Calculated properties

When YSb₃Te₆ [P2₁/m] is calculated with DFT (r2SCAN), the density is 5.85 g/cm³, the energy above competing phases is 32 meV/atom and the cohesive energy is 3.02 eV/atom. When Sc₅O₇ [C2/m] is calculated with DFT (r2SCAN), the shear modulus is 93.7 GPa and the Young's modulus is 242 GPa. When Bi₂FeO₆ [P321] is calculated with DFT (r2SCAN), the density is 8.11 g/cm³ and the cohesive energy is 4.12 eV/atom. When LiSbTeO₆ [P-31c] is calculated with DFT (r2SCAN), the formation energy is -1.45 eV/atom. We ran AFQMC on cohesion (against r2SCAN) on scheelite-type bismuth(III) arsenate and found that its correction by AFQMC to the cohesive energy is 0.09 eV per atom. We ran r2SCAN+rVV10 on MnNbOF₅·4H₂O [P2₁] and found that its net magnetic moment is 0.00 μB/atom. We ran DFT (r2SCAN) on ZrCrAs [P-62m] and found that its density is 7.19 g/cm³, its energy above competing phases is 141 meV/atom, its cohesive energy is 4.76 eV/atom and its states at Fermi level is 0.66 per eV per atom. We ran DD-r2SCANH with spin-orbit coupling on Au₃PSe₄ [P-3m1] and found that its excess of the least direct gap over the band gap by DD-r2SCANH is 0.16 eV. When thallium antimony telluride [R-3m] is calculated with DFT (r2SCAN), the volume is 34.2 Å³/atom. Experimentally, it has a volume of 32.93 Å³/atom (diffraction). When Tutton salt Rb₂Zn(SO₄)₂·6H₂O is calculated with r2SCAN+U+rVV10, the volume is 10.6 Å³/atom. As measured, it has a volume of 11.05 Å³/atom (293 K, diffraction). When SnP₂S₆ [R3] is calculated with r2SCAN+rVV10, the shear modulus is 17 GPa and the Young's modulus is 42 GPa. We ran DFT (r2SCAN) on a (110)-oriented surface of PbUO₂(SeO₃)₂ [Pmc2₁] and found that its surface energy is 0.23 J/m2. We ran DFT-PBEsol on a (100)-oriented surface of BaLu₂Te₄ [Pnma] and found that its surface energy is 0.43 J/m2. We ran DFT (r2SCAN) on the (111) surface of Ca2ScSbO6 [P21/c] and found that its surface energy is 1.48 J/m2. When CdZn₄Se₄S [Imm2] is calculated with r2SCAN+rVV10, the net magnetic moment is 0.00 μB/atom. We ran DFT (r2SCAN) on the (10-11) surface of ThCo2H6 [P6/mmm] and found that its work function is 3.66 eV. We ran BEEF-vdW on calcium orthovanadate [C2/m] (compare: elements) and found that its formation energy in BEEF-vdW is -2.889 eV per atom and its spread of the formation energy over BEEF-vdW's ensemble is 0.265 eV per atom. Experimentally, Ca3V2O8 (R3c) has a formation enthalpy of -3782.5 kJ/mol (298 K). We ran DFT (r2SCAN) on FeCo₅Ge₃ [P6₃/mcm] and found that its density is 9.01 g/cm³, its energy above competing phases is 145 meV/atom, its cohesive energy is 4.43 eV/atom and its states at Fermi level is 0.48 per eV per atom. When Sm₄InS₂ [Cmcm] is calculated with r2SCAN+rVV10, the volume is 26.7 Å³/atom. We ran DFT (r2SCAN) on PrMn4Al8 [I4/mmm] (remark: 4f levels left out) and found that its theoretical band gap is 0.00 eV. We ran DFT (r2SCAN) on Ba₃SiS₅ [Pnma] and found that its formation energy is -2.03 eV/atom. We ran DFT (r2SCAN) on B2 TaW and found that its volume is 16.8 Å³/atom. When a (0001)-oriented surface of Au₂ZnGa₂ [P-3m1] is calculated with DFT (r2SCAN), the surface energy is 0.64 J/m2. When Ti₄Zn₂O [Fd-3m] is calculated with DFT (r2SCAN), the formation energy is -0.97 eV/atom. When orthorhombic Sr2Si [Pnma] is calculated with DFT (r2SCAN), the net magnetic moment is 0.00 μB/atom. When Cs₂Pt₃Se₄ [Fmmm] (light: 520, lifetime: 1, gap: HSE06, bands: semilocal, shift: -0.17) is calculated with HSE06, with r2SCAN's spin-orbit correction and a shift set by hand (remark: with an input set by hand), the theoretical band gap in the cell is 2.07 eV. We ran DFT (r2SCAN) on CaAuSb [P6₃mc] and found that its volume is 25.1 Å³/atom. In experiments on CaAuSb (P63/mmc), the volume is 23.85 Å³/atom (diffraction). When Ca122 [I4/mmm] is calculated with DFT (r2SCAN), the density is 5.39 g/cm³, the energy above competing phases is 7 meV/atom, the cohesive energy is 4.01 eV/atom and the states at Fermi level is 0.11 per eV per atom. We ran r2SCAN+U on KNa2FeO3 [Pnma] and found that its gain of the lowest order found, collinear or not, over the try's own is 0.0 meV per magnetic atom, its gain of a non-collinear order with the crystal held is 0.0 meV per magnetic atom, its gain of a non-collinear order over the lowest collinear one is 0.0 meV per magnetic atom, its gain of a non-coplanar order over the lowest flat or collinear one is 0.0 meV per magnetic atom, its lead of the lowest order, collinear or not, over parallel spins is 164 meV per magnetic atom and its magnetisation with spins free to turn is 0.00 T. We ran hybrid DFT (HSE06) on AlGeTe [R-3m] and found that its theoretical least direct gap is 1.14 eV and its theoretical band gap with spin-orbit coupling is 1.08 eV. We ran DFT (r2SCAN) on GaAlO₃ [R32] and found that its shear modulus is 129 GPa and its Young's modulus is 330 GPa. When farringtonite trimagnesium phosphate [P2₁/c] is calculated with diffusion Monte Carlo on cohesion (with LDA's fixed nodes), the cohesive energy by diffusion Monte Carlo is 5.49 eV per atom.